Calculated properties

| Crystal | Space group | Case | expt. | Functional | Remark | Result |
|---|---|---|---|---|---|---|
| lacunar spinel V4GaS8 | F-43m | - | bulk modulus 116.3 GPa (single crystal, 295 K, single-crystal synchrotron X-ray diffraction in a diamond anvil cell) | PET-OMat, Reuss's bound at 300 K, on a structure that the potential relaxed and DFT didn't | - | bulk modulus B 61 GPa |
| CdYb2S4 | Fd-3m | - | - | HSE06 hybrid DFT | in its own antiferromagnetic order | magnetic moment 0.00 μB/atom |
| MnAl2O4 spinel | Fd-3m | - | bulk modulus 200 GPa (single crystal, Brillouin scattering) | DFT-LDA | - | bulk modulus B 209 GPa |
| Tl2Cu2SnS4 | Ibam | - | a = 5.379, b = 11.268, c = 13.413 Å (175 K, diffraction, on the paper's own axes) | revPBE | - | lattice parameter along the a axis 5.376 Å; lattice parameter b 11.929 Å; cell length c 14.009 Å |
| rock-salt europium monotelluride | - | - | EuTe (phase not stated): zone-centre LO phonon 145 cm⁻¹ (1.8 K, resonant Raman scattering) | optB86b-vdW | the same as its TO mode, since it is a metal in this method | longitudinal-optical (LO) phonon frequency at the Brillouin zone center 120 1/cm |
| wurtzite GaN | P63mc | - | a = 3.189, c = 5.182 Å (hexagonal, 300 K) | rev-vdW-DF2 | - | lattice parameter along the a axis 3.205 Å; cell length c 5.227 Å |
| zircon-type ZrSiO4 | - | - | - | rev-vdW-DF2 | - | calculated direct band gap 4.91 eV |
| antimonselite (antimony(III) selenide) | - | cell and ions relaxed in r2SCAN+rVV10 | band gap 1.2 eV (300 K) | TASK | - | calculated energy band gap 1.56 eV |
| C15 Al2Gd | - | - | C44 64.61 GPa (4 K, measured elastic constants) | vdW-DF3-opt2 | - | c33 166 GPa; c44 58.5 GPa; c66 58.5 GPa |
| B3 magnesium monosulfide | - | - | MgS (Fm-3m): volume 17.61 Å³/atom (diffraction) | DFT (PBE) | - | volume per atom 23.1 A^3/atom |
| 3C-carborundum | - | - | refractive index 2.55 (3C); SiC (phase not stated): size of the birefringence 0.043 (single crystal, at 589 nm) | r2SCAN meta-GGA | of the electrons alone, at long wavelengths | optical refractive index 2.55; optical birefringence 0.000 |
| Th3P4-type Nd3Te4 | - | - | a = 9.43 Å (Th3P4 type) | DFT (PBE) | - | lattice parameter along the a axis 9.544 Å |